DFT results

formula	space group	system	lab value	theory	remark	result
ZrGe2S5Te	Cm	-	-	DFT (LDA)	-	atomic volume 21.5 Å³/atom
rhombohedral lanthanum aluminate	-	[0001] axis strained uniaxially by -0.8%	unstrained LaAlO3 (R-3c): volume = 11.05 Å³/atom (diffraction)	PET-OMAD-S (machine-learned potential)	-	atomic volume 10.9 Å³/atom
Hg4Te3Se	P-43m	-	-	DFT-PBEsol	-	S-wave velocity of the polycrystalline material 1.298 km/s; Debye temperature from elastic constants 135.7 K
lanthanum scandate	Imma	-	LaScO3 (Pnma): band gap = 6.0 eV (onset of optical conductivity)	DFT-HSE06	-	calculated Eg 5.61 eV
TaMoVCrC2	P4mm	+2% strain along the [110] axis, no transverse cell relaxation	-	DFT-HSE06	without LO-TO splitting	highest optical phonon frequency at Γ 726 1/cm
TmLa2O4I	P4/mmm	-	-	SevenNet-l3i5 (machine-learned potential)	-	wavenumber of the lowest-lying optical phonon at the Brillouin zone centre (negative if imaginary) 48.37 1/cm
Y2Rh3Cu	R-3m	-	-	DFT-r2SCAN	-	density of states N(E) averaged over approximately EF ± 0.2 eV 0.721 states/eV per atom; Drude ħω_p (rms average over x, y and z) 4.038 eV; in-plane Drude plasma frequency 4.026 eV; Drude ħω_p (c-axis component) 4.062 eV; direction-averaged resistivity scaling figure of merit (ρ0λ) 12.18 10⁻¹⁶ Ω m²; (ρλ)_ab 12.11 10⁻¹⁶ Ω m²
GeSi7	Pmm2	[001] axis strained uniaxially by +2%	-	DFT-HSE06	-	calculated Eg 1.02 eV
PtAl6Ge2	P-62m	-	-	HISS	-	density of states N(E) averaged over approximately EF ± 0.2 eV 0.216 states/eV per atom
Ti3Cu2	I4/mmm	-	-	DFT-r2SCAN	-	wavenumber of the lowest-lying optical phonon at the Brillouin zone centre (negative if imaginary) 151.9 1/cm
Zn3RhGa2	Immm	-	-	DFT-PBEsol	-	atomic volume 15.7 Å³/atom
hexagonal molybdenum phosphide	-	-2% (11-20) biaxial strain	unstrained MoP (P-6m2): highest zone-centre phonon = 409 cm⁻¹ (single crystal, Raman at room temperature)	DFT-PBEsol	without LO-TO splitting	highest optical phonon frequency at Γ 429 1/cm
Al2NP	R3m	-	-	vdW-DF2	-	C44 57.73 GPa; νH 0.241; empirical-model Hv 9.523 GPa; polycrystalline P-wave velocity 8.463 km/s; S-wave velocity of the polycrystalline material 4.943 km/s; Debye temperature from elastic constants 648.9 K
MnTe	Cmc21	-2.4% biaxial strain in the (100) plane	unstrained MnTe (P63/mmc): ordered moment = 4.35 μB (single crystal, for Mn, single-crystal neutron diffraction at 90 K)	DD-RSH-CAM	-	largest atomic spin magnetic moment 4.616 μ_B
MgScCo2Ni2	Imm2	-	-	vdW-DF2	doubtful: it includes the strain energy of another functional's geometry	ΔEf -0.32 eV/atom
Ag2HgSnS3Se	Cm	[010] axis strained uniaxially by +1%	-	r2SCAN+SOC	-	energy relative to the unstrained structure 0.336 meV per atom; uniaxial stress (tension positive) 0.420 GPa
Al2B3N4As	Imm2	-	-	HISS	-	calculated Eg 1.75 eV
K4GaBr5	I4	-	-	DFT (LDA)	-	ΔEf -1.74 eV/atom
LiCaP	P63/mmc	-	-	DFT-PBEsol	-	calculated minimum direct band gap 1.425 eV
calcium metatantalate	P-31m	-	-	PET-OMAD-S (machine-learned potential)	without LO-TO splitting	highest optical phonon frequency at Γ 731 1/cm
Li4CuNCl2	Immm	-	-	DFT-PBEsol	-	S-wave velocity of the polycrystalline material 3.096 km/s; Debye temperature from elastic constants 412.7 K
ZrZnGa2	P4/mmm	at 1.5 GPa	-	DFT-HSE06	-	wavenumber of the lowest-lying optical phonon at the Brillouin zone centre (negative if imaginary) 130.4 1/cm
ScInSe2	P6_3/mmc	-1% (0001) biaxial strain	-	PET-OMat-S (machine-learned potential)	without LO-TO splitting	highest optical phonon frequency at Γ 284 1/cm
half-Heusler HfPdSn	-	-	-	PET-MAD-S 1.6 (machine-learned potential)	without LO-TO splitting	highest optical phonon frequency at Γ 195 1/cm